half-Heusler ErPdBi | LDA | volume 23.0 Å³/atom
chalcopyrite zinc tin arsenide, on the r2SCAN+rVV10 structure | evGW0 | calculated least direct gap 0.74 eV; vs experimental value: band gap 0.7 eV (polycrystal, thermal gap from Arrhenius slope of high-temperature conductivity)
pyrophanite (MnTiO3) in R-3 | r²SCAN | volume 10.8 Å³/atom; vs experimental value: volume 10.89 Å³/atom (diffraction)
B1 barium selenide, on the r2SCAN+rVV10 structure | r2SCAN0 | calculated band gap 3.71 eV; vs experimental value: band gap 3.7 eV
CsCuZrS3 in Cmcm | r2SCAN0 | volume 24.0 Å³/atom
orthorhombic europium(III) fluoride | r2SCAN+D4 | net moment 1.50 μB/atom
CdI2-type magnesium iodide | HSE06+D3 | lattice constant a 4.086 Å | lattice constant c 6.694 Å; vs experimental value: a = 4.14 Å (CdI2 type)
LaRu4Sb12 in Im-3 | optB86b-vdW | lattice constant a 9.339 Å; vs experimental value: a = 9.274 Å (filled skutterudite, Sb flux grown)
zinc silicate-I | HSE | volume 12.5 Å³/atom; vs experimental value: volume 12.42 Å³/atom (diffraction)
Rb4Ge(P2Se6)2 in Pca21 | optB88-vdW | energy of formation -0.56 eV/atom
Tl2Cu2SnS4 in Ibam, on the r2SCAN structure | r2SCANh | calculated band gap 1.00 eV; vs experimental value: band gap 1.4 eV (powder)
half-Heusler hafnium nickel tin | LDA | volume 17.9 Å³/atom; vs experimental value: volume 18.76 Å³/atom (diffraction)
cubic cerium dioxide | HSE06+D3 | lattice constant a 5.356 Å; vs experimental value: a = 5.4 Å (fluorite, powder, X-ray diffraction)
chalcopyrite cadmium germanium phosphide in I-42d | RPBE (remark: of the electrons alone, at long wavelengths) | refractive index 3.59 | birefringence 0.0845; vs experimental value: refractive index 3.15 (chalcopyrite, at 10600 nm), size of the birefringence 0.0551 (at 850 nm, optically positive, prism)
marcasite-type ruthenium diantimonide | r2SCAN0 | lattice constant a 5.916 Å | lattice constant b 6.663 Å | lattice constant c 3.179 Å; vs experimental value: a = 5.951, b = 6.674, c = 3.179 Å (diffraction, on the paper's own axes)
Na2IrO3 in C2/m | PBE0 | highest phonon at Γ with LO-TO splitting 628 cm⁻¹